Computed values

Formula  Symmetry  Case  experiment  Method  Remark  Result
intermetallic AuIn$_2$  R3m  uniaxial strain ∥ [0001]: +0.75%  -  PBE  -  average lateral strain -0.437 %
Y4O3S3  P2/m  -  -  SevenNet-l3i5 (machine-learned potential)  -  average volume per atom 18.6 A^3/atom
InGaAlP$_3$ (indium gallium aluminum phosphide)  P3m1  -  -  PET-OMAD-S (machine-learned potential)  without LO-TO splitting  maximum zone-center phonon frequency (no LO-TO splitting) 447 cm⁻¹
Sn$_4$S$_2$SeTe  C2/m  biaxially strained by -0.5% in the (100) plane  -  PBE  -  energy relative to the unstrained structure 0.310 meV atom⁻¹; mean in-plane stress (negative in compression) -0.359 GPa
tellurium  Pm$\bar{3}$m  -  Te (P3221): volume = 33.77 Å³/atom (diffraction)  SCAN  -  average volume per atom 31.4 A^3/atom
Li2BiAsF12  P-1  -  -  PET-MAD-S 1.6 (machine-learned potential)  -  average volume per atom 12.5 A^3/atom
GeSi$_5$C$_5$Sn  R3  biaxially strained by -1% in the (0001) plane  -  PET-OMAD-S (machine-learned potential)  -  average volume per atom 12.4 A^3/atom
GeSi$_3$  P2/m  biaxially strained by -0.8% in the (100) plane  -  GFN1-xTB (tight binding)  doubtful: the gap is so narrow that the bands may be crossed or inverted  computed minimum direct band gap 0.272 eV
InSbSeTe2  -  sheet  -  rSCAN  doubtful  CBM depth below vacuum 4.37 eV
MnNaGeO$_4$  Cmcm  -  -  r2SCAN  -  max. atomic spin moment m$_s$ 3.770 Bohr magnetons
pyrargyrite silver orthothioantimonite  -  biaxially strained by -1.6% in the (0001) plane  -  PW91  -  hole conductivity effective mass (directional harmonic mean) 0.451 m₀
D03 triiron silicide  -  -  formation enthalpy = -81 kJ/mol  MACE-MPA-0 (machine-learned potential)  -  ΔH$_f$ -0.30 eV atom⁻¹
In$_3$Sb (indium antimonide)  Pmm2  biaxially strained by -2.4% in the (100) plane  -  LDA  -  computed E$_g$ 0.00 eV
BaFe2As2  I4/mmm  at 20 GPa  BaFe2As2 (phase not stated) at ambient pressure: band gap = 0 eV (a metal, no gap)  LDA+SOC  -  computed E$_g$ 0.00 eV
InGa$_2$AlO$_6$ (indium gallium aluminum oxide)  R3  biaxially strained by +3% in the (0001) plane  -  PBE  -  electron effective mass m* 0.21 m₀
NbW$_3$Ge$_2$Si$_6$  C2/m  -  -  SevenNet-l3i5 (machine-learned potential)  -  ΔH$_f$ -0.29 eV atom⁻¹